Within DFT-r2SCAN, rutile WO2 [P42/mnm] (remark: without LO-TO splitting) is found to have a highest Γ-point phonon frequency of 727 cm-1.

Within DFT-r2SCAN, a 2D form of ScSbSeTe2 (remark: doubtful) is found to have a VBM depth below vacuum of 4.31 eV.

Within MACE-MPA-0 (machine-learned potential), NbWGeSi3 [#8] is found to have a formation energy per atom of -0.34 eV per atom.

Rb3Au3Sb2 [#166] (-0.75% axial strain in the [0001] direction) was studied in DFT-PBE, where its V/N equals 35.2 Å3/atom. Experimentally, unstrained Rb3Au3Sb2 (R-3m) has a volume of 32.49 Å³/atom (diffraction).

Within DFT-PBE, Ti3Co2Si3 [#193] is found to have a formation energy per atom of -0.66 eV per atom.

Within DFT (LDA), Ge2Y2Te5 [#164] (-0.5% axial strain in the [1-100] direction) is found to have an effective mass of electrons of 0.87 mₑ.

Cs2Pb2Br5I [#65] ((010) in-plane biaxial strain of -0.8%) was studied in HSE06@PBE, where its theoretical bandgap equals 1.96 eV.

Within PBE0@PBE, MgZnAl4O8 [F-43m] (+2.25% biaxial strain in the (001) plane) is found to have a theoretical bandgap of 6.68 eV.